Calculated properties

Within HISS, CaAuZn2Si (I4mm) (-1.2% uniaxial strain along [100]) is found to have a lowest zone-centre optic mode frequency (negative when imaginary) of 93.98 cm⁻¹.
Within TASK, MgZnO2 (P63mc) is found to have a calculated band gap of 3.28 eV. Measurements on Mg0.5Zn0.5O (alloy) find a band gap of 4.5 eV (film).
Within DFT (r2SCAN), hexagonal Ca$_{2}$CuHgP$_{2}$ (P-6m2) is found to have a lowest zone-centre optic mode frequency (negative when imaginary) of -143.6 cm⁻¹.
triclinic Cl$_{4}$Sr (P-1) was studied in r2SCAN+D3(BJ)-ATM (remark: without LO-TO splitting), where its highest optical phonon frequency at Γ equals 379 cm⁻¹.
monoclinic Ga$_{2}$Na$_{2}$OSe$_{3}$ (C2) (uniaxial [010] strain of +1%) was studied in DFT (r2SCAN), where its maximum distance from Se to its first-shell neighbors equals 2.427 Å and its mean strain normal to the load axis equals -0.399 %.
Within DFT (PBEsol), tetragonal MgS$_{3}$Te$_{2}$Zn$_{4}$ (I-4m2) is found to have an elastic stiffness coefficient c$_{13}$ of 49.61 GPa, an elastic stiffness coefficient c$_{33}$ of 81.57 GPa, an elastic stiffness coefficient c$_{44}$ of 22.18 GPa, a ν$_{H}$ of 0.340, a longitudinal sound velocity v$_{l}$ (polycrystalline) of 4.439 km s⁻¹ and an aggregate shear-wave velocity V$_{S}$ of 2.188 km s⁻¹.
Within HSE06+BSE, GaGeO3 (P-31m) is found to have a BSE refractive index at 589 nm of 1.978.
Within r2SCAN+rVV10, SnReS2Se2 (P-6m2) is found to have a volume per atom of 21.6 Å^3/atom.
monoclinic Ga$_{2}$O$_{3}$ (uniaxial [010] strain of +1%) was studied in PET-MAD-S 1.6 (machine-learned potential), where its volume per atom equals 10.6 Å^3/atom. As measured, unstrained Ga2O3 (C2/m) has a volume of 10.44 Å³/atom (273 K, diffraction).
Within hybrid DFT (HSE06), monoclinic PbS$_{2}$Se$_{2}$Sn$_{2}$Zn (P2/m) is found to have a volume per atom of 24.9 Å^3/atom.
Within DFT (PBEsol), tetragonal Cl$_{5}$Cs$_{2}$ITe (I4mm) is found to have a calculated band gap of 2.09 eV.
Within PET-OMat-S (machine-learned potential), beta-Ge$_{3}$N$_{4}$ (-1% (10-10) biaxial strain) is found to have an energy relative to the unstrained structure of 2.642 meV per atom and an average in-plane stress (σ$_{xx}$ + σ$_{yy}$)/2 (tensile > 0) of -3.389 GPa.
rhombohedral Ba$_{3}$Lu$_{4}$O$_{9}$ (R3) was studied in mBEEF, where its formation energy equals -3.49 eV atom⁻¹.
orthorhombic Cu$_{2}$In$_{4}$PSbSe$_{4}$ (C222) (lattice fixed to that of Cu$_{2}$In$_{4}$SbPTe$_{4}$) was studied in hybrid DFT (HSE06), where its calculated band gap equals 0.15 eV.
Within HSEsol, HfZrRu2Sb2 (P-4m2) is found to have a volume per atom of 20.2 Å^3/atom.
Within TPSS, rhombohedral F$_{6}$PbSr (R-3) is found to have a volume per atom of 14.2 Å^3/atom. Experiment gives F6PbSr (P42/mmc) a volume of 15.20 Å³/atom (diffraction).
CaMnF6 (R-3) (-1.5% uniaxial strain along [0001]) was studied in DFT (PBEsol), where its maximum site-projected spin moment equals 2.477 Bohr magnetons, its energy relative to the unstrained structure equals 0.352 meV per atom and its uniaxial tensile stress (negative in compression) equals -0.360 GPa.
Within MACE-MPA-0 (machine-learned potential), tetragonal Ba$_{2}$BiKO (P4/mmm) is found to have a bulk elastic modulus of 38 GPa.
CaZn2SnSi (I-4m2) was studied in DFT (PBEsol), where its ρλ figure of merit for c-axis transport equals 114.2 10⁻¹⁶ Ω m².
Within DFT (r2SCAN), orthorhombic Ba$_{2}$SrY (Pmmm) is found to have a formation energy of 0.22 eV atom⁻¹.
tetragonal Bi$_{4}$K$_{3}$Mg$_{4}$Rb (I4mm) was studied in PBEsol+D3(BJ), where its calculated band gap equals 0.42 eV.
orthorhombic AgBa$_{2}$ (Amm2) was studied in PET-OMat-S (machine-learned potential), where its bulk elastic modulus equals 13 GPa.
TiZrW2N4 (Amm2, no. 38) (constrained to the TiNbW2N4 lattice) was studied in DFT (PBEsol) (remark: doubtful), where its λ$_{e}$-ph equals 0.108 and its electronic MFP λ$_{e}$ (T = 300 K) equals 17.61 nm.
trigonal Ge$_{2}$TaTi$_{3}$ (P-3m1) was studied in r2SCAN+SOC, where its volume per atom equals 15.8 Å^3/atom.